Simulation summary

- rhombohedral InRh2Ba in R-3m: HSE06 computed bandgap energy 0.0 eV
- NiAs-type magnesium telluride in P63/mmc, +3% shear, axes [1-100] and [11-20]: r2SCAN+D3(BJ)-ATM (remark: without LO-TO splitting) highest-frequency Γ mode without LO–TO splitting 313 cm-1
- trigonal B3P2N in P3m1: PBEsol modulus of rigidity (Hill average) 142.6 GPa, VRH Young's modulus 345.1 GPa, c11 360.0 GPa, c12 142.2 GPa, c13 64.84 GPa
- monoclinic NbTiSc2O7 in Cm: PET-OMat-S (machine-learned potential) lowest Γ-point phonon frequency excluding acoustic modes (imaginary reported as negative) 94.28 cm-1
- monoclinic InYLi2SeS3 in Pm: PBEsol formation energy from the elements -1.4 eV/atom
- Au2AgSn in I-4m2: r2SCAN phonon-limited in-plane resistivity ρab at 300 K 13.21 micro-ohm cm, ρph(300 K) along c 23.70 micro-ohm cm, electron-phonon coupling strength λ 0.512, electron mean free path (EMFP) at 300 K 8.799 nm
- MgHgTe2 in Cm: HSE06 density 5.773 g/cm3, mean distance to the closest neighbouring atom 2.808 angstrom, lattice parameter a 15.29 angstrom, b 4.621 angstrom, c-axis lattice parameter 7.941 angstrom, ∠(a, c) of the conventional cell 100.2 degrees
- tetragonal CuSrGe in I41md: r2SCAN lowest Γ-point phonon frequency excluding acoustic modes (imaginary reported as negative) 89.88 cm-1
- tetragonal ScAu2BO4 in I-4, constrained to the Ag2ScBO4 lattice: optPBE-vdW density of states N(E) averaged over approximately EF ± 0.2 eV 0.279 states/eV per atom
- cubic Mn2VNb in Fm-3m, constrained to the NbVMo2 lattice: r2SCAN+rVV10 (remark: doubtful: the run may have ended in a false, metastable or unconverged electronic or spin state) density of states N(E) averaged over approximately EF ± 0.2 eV 1.789 states/eV per atom, Fermi velocity averaged over the Fermi surface 1.790 10⁵ m/s, spin polarization ratio near the Fermi energy 15.04 %, largest atomic spin magnetic moment 3.347 μ_B
- rhombohedral Ir3CoNb2 in R-3m: HSE06 (remark: doubtful: the cell isn't fully relaxed) lowest Γ-point phonon frequency excluding acoustic modes (imaginary reported as negative) -89.69 cm-1
- monoclinic V4Nb2N3 in C2: PBEsol V/N 11 A^3/atom
- cubic RhIrHfMg in F-43m: HISS Poisson's ratio (Voigt–Reuss–Hill average) 0.270, aggregate compressional wave velocity VP 5.083 km s⁻¹, aggregate shear-wave velocity VS 2.854 km s⁻¹, θD from elastic constants 377.5 K
- trigonal ordered Ba0.5Sr0.5PdAs in P-3m1: PBEsol (remark: without LO-TO splitting) highest-frequency Γ mode without LO–TO splitting 217 cm-1
- chalcopyrite copper indium telluride: r2SCAN+D3(BJ) formation energy from the elements -0.3 eV/atom [experiment: formation enthalpy = -107.1 kJ/mol]
- cubic RhMn3 in Pm-3m, +2.25% biaxial strain parallel to (001), zero out-of-plane strain: MACE-MPA-0 (machine-learned potential) lowest Γ-point phonon frequency excluding acoustic modes (imaginary reported as negative) 117.2 cm-1
- monoclinic ordered Zr0.5Ti0.5Ta2Mo3 in C2/m: r2SCAN (remark: without LO-TO splitting) highest-frequency Γ mode without LO–TO splitting 249 cm-1
- Ag2HfZn3 in P4/mmm: r2SCAN out-of-plane (c-axis) ρλ product 24.62 10⁻¹⁶ Ω m²
- HgO in R3m, on the lattice of CdO: LDA (VWN) density of states N(E) averaged over approximately EF ± 0.2 eV 0.109 states/eV per atom
- orthorhombic ordered Si0.75Ge0.25O2 in Pmmm: PBEsol V/N 8 A^3/atom
- trigonal SnNbS2Se2 in P-3m1, (0001) in-plane biaxial strain of +2.4%: HSE06+D3(BJ) density of states N(E) averaged over approximately EF ± 0.2 eV 0.312 states/eV per atom, ΔE vs. the undeformed cell 13.10 meV atom⁻¹, half-trace of the in-plane stress tensor (compression negative) 4.032 GPa
- AuGeAs2 in C2/m: PBEsol minimum first-shell distance around Ge 2.722 angstrom, distance from Ge to its farthest first-shell neighbor 2.768 angstrom
- cubic Laves phase Cr2Ta: PBEsol V/N 13 A^3/atom [experiment: Cr2Ta (P63/mmc): volume = 14.11 Å³/atom (diffraction)]
- Sc3CdGa2 in P4/mmm: r2SCAN+D3(BJ) formation energy from the elements -0.6 eV/atom